Q: What does GGA-PBEsol give for orthorhombic YAlGeO5 in Pbam, no. 55 (shear strain of +2.25% between the [100] and [001] directions)?
A: The calculated bandgap is 4.01 eV.

Q: What does r²SCAN give for orthorhombic Ba3SnO4 in Pmm2, no. 25?
A: The calculated bandgap is 1.33 eV.

Task: estimate the SCAN result for Hf3V in Cmcm.
Answer: calculated bandgap 0.00 eV

Q: What does r²SCAN give for trigonal MgCd4Zn3Te8 in P3m1, no. 156?
A: The calculated bandgap is 1.22 eV.

Task: estimate the GW (G₀W₀@r2SCAN) result for orthorhombic SrSn3Ti4O12 in Amm2, no. 38.
Answer: calculated bandgap 2.96 eV

As measured, unstrained Mn2AlB2 (Cmmm) has a band gap of 0 eV (metallic, no gap).
Task: estimate the HSE result for Mn2AlB2 MAB phase in Cmmm, no. 65 (-1.2% biaxial strain parallel to (100)).
Answer: calculated bandgap 0.00 eV

Q: What does revPBE0 give for monoclinic PS3F in Pc, no. 7?
A: The calculated bandgap is 4.12 eV.

Q: What does r²SCAN give for tetragonal Mg3NbIr4 in P4/mmm, no. 123?
A: The calculated bandgap is 0.00 eV.

Q: What does HSE give for post-perovskite CaPtO3 (shear strain of +0.75% between the [100] and [010] directions)?
A: The calculated bandgap is 3.02 eV.

Q: What does HSE give for orthorhombic Sc2S2Te in Immm, no. 71 (-1.5% biaxial strain parallel to (001))?
A: The calculated bandgap is 1.51 eV.

Q: What does GW (G₀W₀@r2SCAN) give for trigonal Mg2CdZnO4 in P3m1, no. 156 ((0001)-plane biaxial strain: +2.4%, cell clamped out of plane)?
A: The calculated bandgap is 2.29 eV.

Q: What does rev-vdW-DF2 give for monoclinic Hf3Se4Te2 in C2/m, no. 12 (1 GPa)?
A: The calculated bandgap is 0.00 eV.

Task: estimate the GGA-PBEsol result for tetragonal Hf6RuRh in I4/mmm, no. 139.
Answer: calculated bandgap 0.00 eV

Q: What does v2-sregTM give for tetragonal LaAgSbF in P4/nmm, no. 129 (keeping the LaAgAsF lattice)?
A: The calculated bandgap is 0.00 eV.

In experiments on Sn3O4 (P21/c), the band gap is 2.61 eV (nanostructure, diffuse reflectance).
Q: What does DFT-LDA give for monoclinic Sn3O4 in P21/c, no. 14 (+0.75% strain applied along the [001] axis)?
A: The calculated bandgap is 1.79 eV.

Q: What does r²SCAN give for tetragonal CrPt4AuP in P4/mmm, no. 123?
A: The calculated bandgap is 0.00 eV.